## Ba3In2O6 (I4/mmm), (101) surface, 4.1 Å film
DFT-PBEsol results
VBM depth below vacuum: 4.53 eV

## gamma-AlLiO2, (001) face, 4.7 Å slab
DFT-PBE results
VBM depth below vacuum: 6.07 eV

## MgSr2B2O6 (C2/m), (100) face, 11.8 Å slab
DFT-PBEsol results
VBM depth below vacuum: 4.49 eV

## TiSiC2 (R3m), (11-20) face, 4.8 Å slab
DFT-PBE results
VBM depth below vacuum: 3.85 eV

## ScInSe3 (P63/mmc), (11-20) face, 6.5 Å slab
DFT-PBE results
VBM depth below vacuum: 5.21 eV

## ordered Cd0.5Zn0.5Se (Cm), (010) face, 4.1 Å slab
DFT-PBEsol results
VBM depth below vacuum: 5.96 eV

## Zn3Hg2CdSe6 (Cm), (010) face, 19.0 Å slab
PBEsol+D3 results
VBM depth below vacuum: 5.49 eV

## Al2CS (R3m), (11-20) face, 6.9 Å slab
PBE+D2 results
VBM depth below vacuum: 4.84 eV

## BiNbLi2O6 (R-3), (11-20) face, 7.8 Å slab
DFT-PBEsol results
VBM depth below vacuum: 7.04 eV

## Lu4S5O (C2), (100) face, 9.8 Å slab
HSE06+D3(BJ) results
VBM depth below vacuum: 6.21 eV

## ordered ZnS0.8Te0.2 (I-4m2), (100) face, 7.8 Å slab
DFT-PBEsol results
VBM depth below vacuum: 5.05 eV

## Janus SnSSe (P3m1), sheet, 4-layer slab
DFT (LDA) results
remark: doubtful
VBM depth below vacuum: 5.81 eV

## ordered Sn0.25Si0.75 (P3m1), (11-20) face, 6.1 Å layer with hydrogen surface passivation
DFT-HSE06 results
VBM depth below vacuum: 5.54 eV

## BeLiAs (P4/nmm), (100) face, 7.5 Å slab
DFT-PBE results
VBM depth below vacuum: 4.11 eV

## cubic AlAs, (110) face, 14.2 Å slab
PW91 results
VBM depth below vacuum: 5.36 eV
lab value: AlAs (F-43m): ionisation energy 6 eV

## Zn2BeS2Se (Imm2), (010) face, 5.6 Å slab
DFT-PBE results
VBM depth below vacuum: 5.72 eV

## wurtzite CdSe (P63mc), (10-10) surface, 14.9 Å film
DFT-r2SCAN results
VBM depth below vacuum: 5.94 eV
lab value: CdSe (P63mc): ionisation energy 6.62 eV (photoemission)

## ordered AlTe0.5Se0.5 (R3m), sheet, 2-layer slab
PBE+D3(BJ) results
VBM depth below vacuum: 5.32 eV

## TiRuTe (F-43m), (110) surface, 6.4 Å film
WC results
VBM depth below vacuum: 4.03 eV

## PtK2C2, (11-20) film, ~10 Å thick, indexed on the ordered crystal's axes
TPSS results
VBM depth below vacuum: 2.12 eV

## MgTe, (110) film, thickness of about 12 Å, with substitution of the outermost Te by Se
DFT-PBEsol results
VBM depth below vacuum: 4.63 eV

## Bi2S3, Sb substituting for S (3-fold site) in a sheet, 1 in 18
DFT-PBEsol results
remark: doubtful
VBM depth below vacuum: 5.53 eV

## wurtzite CdS (P63mc), (11-20) surface, 12.4 Å film
DFT-PBEsol results
VBM depth below vacuum: 6.07 eV
lab value: CdS (P63mc): ionisation energy 7.26 eV (photoemission)

## MgPbO2 (P4/nmm), (100) face, 9.6 Å slab
DFT-HSE06 results
VBM depth below vacuum: 5.66 eV